Formula & Symmetry & System & Theory & Result & lab value \\
\hline
tetragonal In2CS & I-42d & - & HSE06 hybrid DFT & calculated smallest direct gap 1.548 eV; median energy of the optical transitions 5.915 eV & - \\
molybdite (MoO3) & - & - & DSH & calculated smallest direct gap 4.919 eV & MoO3 (orthorhombic alpha-MoO3, Pnma): smallest direct gap = 3.2 eV (nanostructure, diffuse reflectance spectroscopy) \\
monoclinic ordered Bi2S1.5Te1.5 & Cm & +3% equibiaxial strain in (0001) & HSE03 & calculated smallest direct gap 0.468 eV & unstrained Bi2S1.5Te1.5 (alloy, R-3m): band gap = 0.2 eV (ARPES at 10-80 K) \\
orthorhombic SnH3BrClF & Pnma & - & HSE06+D3(BJ) & calculated smallest direct gap 4.045 eV; hole mass (harmonic mean over directions) 2.999 m_e & - \\
orthorhombic ordered MgS0.5Te0.5 & Pmc21 & - & SCAN0 & calculated smallest direct gap 4.093 eV & - \\
hexagonal Li2S & P63/mmc & - & GW (G0W0 from PBE) & calculated smallest direct gap 5.368 eV & - \\
monoclinic Pb2ScNbO6 & C2/m & - & M06-SX & calculated smallest direct gap 3.709 eV; median energy of the optical transitions 7.310 eV & Pb2ScNbO6 (alloy, Pm-3m): band gap = 3.2 eV (optical absorption edge) \\
orthorhombic SrCu3InTe4 & Ama2 & - & HSE06 hybrid DFT & calculated smallest direct gap 1.731 eV & - \\